Simulation summary

| Compound | Space group | Case | Functional | Remark | Result | experiment |
|---|---|---|---|---|---|---|
| orthorhombic zirconium ruthenium phosphide | No. 62 | - | DFT-PBEsol | - | mean density of states in a window of roughly ±0.4 eV centred on E_F 0.549 states/eV per atom | - |
| trigonal SnSi5C6 | No. 157 | - | HSE06@PBE | - | calculated direct gap E_g,dir 3.353 eV | - |
| orthorhombic NbTi2O6 | No. 21 | - | DFT-PBE | - | atomic volume 22 Å³ per atom | - |
| L10 FePt | P4/mmm | - | DFT-PBEsol | - | elastic modulus C12 89.11 GPa; elastic modulus C13 172.7 GPa; elastic modulus C33 346.8 GPa; elastic modulus C44 129.5 GPa; maximum atom-resolved spin moment 2.855 μB; isotropic Poisson ratio (VRH) 0.296 | ordered moment 2.8 μB (for Fe, by neutron diffraction, on a bulk sample) |
| SnPtS2Se2 | P2/m | - | optB88-vdW | doubtful | electron effective mass m* 0.78 m₀ | - |
| monoclinic Ga5N2Sb2As | No. 5 | - | DFT-PBEsol | - | formation enthalpy -0.1 eV atom⁻¹ | - |
| monoclinic PtPdTe4 | No. 12 | ε_biax = +1.6% in the (001) plane, all other strains zero | DFT-PBEsol | - | average nearest-neighbor distance 2.705 Å; d_min(Pd–first shell) 2.706 Å; distance from palladium to the furthest atom in its first coordination sphere 2.724 Å | - |
| rhombohedral Pb3Hg2S3Se2 | No. 160 | - | DFT-PBE | doubtful: the gap is so narrow that the bands may be crossed or inverted | calculated band-gap energy 0.0 eV | - |
| cubic CuPtNiGa | No. 216 | - | revPBE | - | mean density of states in a window of roughly ±0.2 eV centred on E_F 0.543 states/eV per atom; ⟨v_F⟩ 5.311 10⁵ m/s | - |
| trigonal Ga3P2As | No. 156 | (0001)-plane biaxial strain: -0.8% | HSE06@PBE | - | calculated direct gap E_g,dir 2.180 eV | - |
| SrCuOS | Pm | - | PBE+U | - | mean density of states in a window of roughly ±0.2 eV centred on E_F 0.373 states/eV per atom | - |
| CaCH2O3Cl | C2/m | +2% biaxial strain in the (001) plane | DFT (LDA) | - | calculated band-gap energy 3.5 eV | - |
| RuCoNi2Al4 | R-3m | - | DFT-PBE | - | mean density of states in a window of roughly ±0.2 eV centred on E_F 0.472 states/eV per atom; degree of spin polarisation around E_F 10.50 %; maximum atom-resolved spin moment 0.753 μB | - |
| Bi2Te3-type diindium tritelluride | - | - | PBE+D3(BJ) | - | atomic volume 30 Å³ per atom | In2Te3 (F-43m): volume 35.18 Å³/atom (diffraction) |
| hexagonal Y2STe2 | No. 187 | - | MACE-MPA-0 (machine-learned potential) | - | atomic volume 35 Å³ per atom | - |
| hexagonal IrCuAl2 | No. 186 | -1.2% axial strain in the [1-100] direction | SevenNet-0 (machine-learned potential) | - | energy relative to the unstrained structure 0.604 meV atom⁻¹; uniaxial normal stress (compression negative) -1.145 GPa | - |
| Cu3Au-type Pt3Ge | - | - | DFT (r2SCAN) | - | mean density of states in a window of roughly ±0.2 eV centred on E_F 0.362 states/eV per atom; ⟨v_F⟩ 3.312 10⁵ m/s; isotropic shear modulus μ (Hill approximation) 52.10 GPa; Young's modulus (Voigt–Reuss–Hill average) 145.3 GPa; elastic modulus C11 287.3 GPa; elastic modulus C12 201.0 GPa | - |
| GeSe | - | sheet, +4.8% uniaxial strain along a shortest lattice vector | DFT (LDA) | without LO-TO splitting | highest-frequency Γ mode without LO–TO splitting 241 cm^-1 | - |
| Zn2Ge2AsP3 | C2 | at 6 GPa | PBE+D3 | - | electron effective mass m* 0.36 m₀ | - |
| Ta3AlC2 | P63/mmc | -0.75% uniaxial strain along [0001] | DFT-PBEsol | - | atomic volume 13 Å³ per atom | unstrained Ta3AlC2 (P63/mmc): volume 13.32 Å³/atom (293 K, diffraction) |
| rhombohedral InAlO3 | No. 146 | (0001)-plane biaxial strain: +0.75% | DFT-PBEsol | doubtful | hole effective mass m_h* harmonically averaged over directions 2.748 m₀ | - |
| tetragonal Mn4AuZn3 | No. 123 | -1% axial strain in the [100] direction | DFT-PBE | - | mean density of states in a window of roughly ±0.2 eV centred on E_F 0.611 states/eV per atom; degree of spin polarisation around E_F -34.12 %; maximum atom-resolved spin moment 3.631 μB; energy relative to the unstrained structure 0.158 meV atom⁻¹; uniaxial normal stress (compression negative) -0.194 GPa | - |
| tetragonal ordered Hf0.5Ti0.5O2 | No. 113 | (001)-plane biaxial strain: -1.2% | SevenNet-0 (machine-learned potential) | - | energy relative to the unstrained structure 3.338 meV atom⁻¹; average in-plane stress (tensile positive) -3.858 GPa | - |
| tetragonal ordered In0.625Ga0.375N | No. 81 | (001)-plane biaxial strain: +1% | DFT-PBE | - | atomic volume 14 Å³ per atom | - |